* FePt₂Ni (#123), -1.5% uniaxial strain along [001]: DFT-r2SCAN unit cell dimension a 3.876 Å, unit-cell parameter c 3.586 Å, ρ_calc 15.56 g/cm^3, average nearest-neighbour interatomic distance 2.640 Å, minimum first-shell distance around Ni 2.640 Å, maximum distance from Ni to its first-shell neighbors 2.740 Å [measured: unstrained FePt2Ni (ferronickelplatinum, P4/mmm): a = 3.871, c = 3.635 Å, density = 15.39 g/cm³]
* Ti₆Mn₃Tl₂In (#65): DFT-PBEsol (remark: doubtful: it relaxed to a cell whose proportions differ from the given one's by over 8%) bulk modulus B 130 GPa
* moissanite-6H (SiC), +2.4% biaxial strain in the (0001) plane, other dimensions held: DFT-PBEsol strain energy per atom 21.28 meV per atom, mean biaxial stress (tension positive) 13.10 GPa
* Y₅AlSb₆ (#146): DFT (LDA) (remark: doubtful: it includes the strain energy of another functional's geometry) formation energy per atom -0.70 eV atom⁻¹
* Pt4TeS3 (Pm): rVV10 formation energy per atom -0.17 eV atom⁻¹
* Co₂FeSi (#225), +2.25% biaxial strain in the (001) plane, other dimensions held: DFT-r2SCAN DOS within ~0.2 eV of E_F 0.155 states/eV per atom, mean magnitude of the group velocity on the Fermi surface 9.955 10⁵ m/s, spin polarization around the Fermi energy 89.00 %, largest on-site spin moment 3.158 Bohr magnetons, strain energy per atom 16.58 meV per atom, mean biaxial stress (tension positive) 10.34 GPa [measured: unstrained Co2FeSi (L2_1 full Heusler, Fm-3m): ordered moment = 2.6 μB (for Fe, 300 K, XMCD at L2)]
* B₃PAsSb (#156): r2SCAN0 calculated minimum direct band gap 3.049 eV
* CsScCdBr₆ (#149): DFT-HSE06 calculated band gap 4.23 eV
* Ir₂Cu₃Al₃ (#189): HSE12s calculated band gap 0.00 eV
* NbCu2 (P6/mmm): DFT-PBEsol formation energy per atom -0.03 eV atom⁻¹
* FeCoB (#46): WC (remark: doubtful: it includes the strain energy of another functional's geometry) formation energy per atom -0.32 eV atom⁻¹
* S (#20): HSE06+D3(BJ) calculated band gap 2.78 eV [measured: S (Fddd): band gap = 2.65 eV (298 K)]